DFT results

Within r²SCAN, a sheet of Cu2WS4 (+4% biaxial strain in its plane) (remark: doubtful) is found to have a min. optical phonon freq. at Γ (imag. as negative) of 107.2 cm⁻¹.
cubic CaTiO3 (Pm-3m) (at 3 GPa) was studied in PBEsol, where its min. optical phonon freq. at Γ (imag. as negative) equals -126.8 cm⁻¹.
An atomically thin sheet of MoSe₂ (molybdenum diselenide) (+1% uniaxial strain along the shortest lattice vector, other dimensions fixed) was studied in PET-MAD-S 1.6 (machine-learned potential), where its min. optical phonon freq. at Γ (imag. as negative) equals 154.1 cm⁻¹.
C11b niobium disilicide was studied in PET-OMat-S (machine-learned potential), where its min. optical phonon freq. at Γ (imag. as negative) equals 240.1 cm⁻¹.
SiGe₇ (#215) (biaxially strained by -0.8% in the (111) plane) was studied in LDA, where its min. optical phonon freq. at Γ (imag. as negative) equals 76.20 cm⁻¹.
Within PET-OMAD-S (machine-learned potential), LaScGaN₃ (#107) is found to have a min. optical phonon freq. at Γ (imag. as negative) of -177.1 cm⁻¹.
Within SevenNet-l3i5 (machine-learned potential), zinc-blende InAs (F-43m) (+1% biaxial strain in the (110) plane) is found to have a min. optical phonon freq. at Γ (imag. as negative) of 193.5 cm⁻¹.
Within PET-MAD-S 1.6+D3(BJ) (machine-learned potential), ScInN₂ (#166) is found to have a min. optical phonon freq. at Γ (imag. as negative) of 160.4 cm⁻¹.
Within PBEsol, TiTaAl2 (Pmmm) (at 3 GPa) is found to have a min. optical phonon freq. at Γ (imag. as negative) of 92.95 cm⁻¹.
GaB₅N₃P₃ (#38) was studied in GFN1-xTB (tight binding) (remark: doubtful: it relaxed to a cell whose proportions differ from the given one's by over 8%), where its min. optical phonon freq. at Γ (imag. as negative) equals -307.2 cm⁻¹.
Within PET-OMat-S+D3(BJ) (machine-learned potential), Pd3Nb2Te8 (Pbam) is found to have a min. optical phonon freq. at Γ (imag. as negative) of 28.31 cm⁻¹.
Ge3Si (P63mc) (-2.4% biaxial strain in the (0001) plane, other dimensions held) was studied in PBEsol, where its min. optical phonon freq. at Γ (imag. as negative) equals 48.25 cm⁻¹.
Zn₂SiO₄ (zinc silicate) (#139) was studied in rigid-ion Morse (force field), where its min. optical phonon freq. at Γ (imag. as negative) equals -143.9 cm⁻¹.
2H-WSe2 (P63/mmc) (-3.6% biaxial strain in the (0001) plane, other dimensions held) was studied in PET-OMat-S+D3(BJ) (machine-learned potential), where its min. optical phonon freq. at Γ (imag. as negative) equals 26.08 cm⁻¹.
Na₃As (sodium arsenide) (#225) (-1.5% uniaxial deformation along [110]) was studied in PBE+D3, where its min. optical phonon freq. at Γ (imag. as negative) equals 94.11 cm⁻¹.
Within PW91, ScPdZnAl (#216) is found to have a min. optical phonon freq. at Γ (imag. as negative) of 110.7 cm⁻¹.
K₂NbBiO₆ (#225) was studied in SevenNet-l3i5 (machine-learned potential), where its min. optical phonon freq. at Γ (imag. as negative) equals 46.92 cm⁻¹.
Within MACE-MPA-0 (machine-learned potential), CSi₃O₈ (#156) is found to have a min. optical phonon freq. at Γ (imag. as negative) of -202.5 cm⁻¹.
Within PET-MAD-S 1.6 (machine-learned potential), Ga2NP (P3m1) is found to have a min. optical phonon freq. at Γ (imag. as negative) of 102.1 cm⁻¹.
AlPS₄ (aluminum thiophosphate) (#23) (+2.4% biaxial strain parallel to (001), zero out-of-plane strain) was studied in MACE-MPA-0+D3(BJ) (machine-learned potential) (remark: doubtful: it relaxed to a cell whose proportions differ from the given one's by over 8%), where its min. optical phonon freq. at Γ (imag. as negative) equals 55.20 cm⁻¹.
Within PET-OMat-S (machine-learned potential), La₃CoBr₃ (#221) is found to have a min. optical phonon freq. at Γ (imag. as negative) of -48.13 cm⁻¹.
CdHg₃Te₄ (#115) (+1.5% [100]/[001] shear strain) was studied in PBEsol, where its min. optical phonon freq. at Γ (imag. as negative) equals 19.38 cm⁻¹.
Within rVV10, HfPtSe₄ (#10) is found to have a min. optical phonon freq. at Γ (imag. as negative) of -73.90 cm⁻¹.
Within PBEsol, half-Heusler NbCoSb (biaxially strained by +0.8% in the (001) plane) is found to have a min. optical phonon freq. at Γ (imag. as negative) of 189.9 cm⁻¹.
An atomically thin sheet of NbSSe was studied in PET-OMAD-S (machine-learned potential), where its min. optical phonon freq. at Γ (imag. as negative) equals 158.2 cm⁻¹.
SrCu₂O₃ (#65) (at 3 GPa) was studied in r²SCAN, where its min. optical phonon freq. at Γ (imag. as negative) equals 130.3 cm⁻¹.
Within PET-OMAD-S (machine-learned potential), NaLiSc₂Te₄ (#123) is found to have a min. optical phonon freq. at Γ (imag. as negative) of 36.01 cm⁻¹.
Within PET-OMAD-S (machine-learned potential), SrMgSi (P4/nmm) is found to have a min. optical phonon freq. at Γ (imag. as negative) of 98.63 cm⁻¹.
Within PET-MAD-S 1.6 (machine-learned potential), an atomically thin sheet of GaTe (gallium(II) telluride) (+1% equibiaxial in-plane strain) is found to have a min. optical phonon freq. at Γ (imag. as negative) of 44.64 cm⁻¹.
CdAl2SnO6 (P-3m1) (-1.5% biaxial strain in the (0001) plane) was studied in r²SCAN+D3(BJ), where its min. optical phonon freq. at Γ (imag. as negative) equals 53.49 cm⁻¹.
Within r²SCAN, Mg₂ZnO₃ (#164) (-1.5% uniaxial deformation along [0001]) is found to have a min. optical phonon freq. at Γ (imag. as negative) of 148.8 cm⁻¹, a mean high-frequency relative permittivity of 3.448, a n∞ (orientational average) of 1.857 and a refractive index difference ne − no of -0.027.
Within PBE+D3(BJ), tetragonal bismuth oxide bromide is found to have a min. optical phonon freq. at Γ (imag. as negative) of 64.23 cm⁻¹, a mean high-frequency relative permittivity of 6.734, a n∞ (orientational average) of 2.595 and a refractive index difference ne − no of -0.384. In the lab, BiOBr (layered BiOBr, P4/nmm) shows a refractive index of 2.2 (nanostructure, at 1550 nm, in the basal plane, spectral ellipsometry).